1. kesterite-type ZnCu2GeSe4: B3LYP formation energy -0.5 eV per atom
2. HgCs2Se2 (Pbam): SCAN formation energy -1.0 eV per atom
3. FeAl (Pm-3m): r²SCANh formation energy -0.2 eV per atom [experiment: formation enthalpy = -50 kJ/mol, or -0.26 eV/atom (B2)]
4. K2MgC2O6 (R-3m): optB88-vdW formation energy -2.1 eV per atom
5. MnP-type PtGe (Pnma): HSE formation energy -0.6 eV per atom [experiment: formation enthalpy = -90.79 kJ/mol (direct synthesis calorimetry)]
6. Sn2ZnK2Se6 (P4/ncc): r²SCAN formation energy -0.9 eV per atom
7. Cs3Cu2I5 (Pnma): vdW-DF2 formation energy -1.1 eV per atom
8. ZnBi2B2O7 (Pba2): B3LYP formation energy -1.9 eV per atom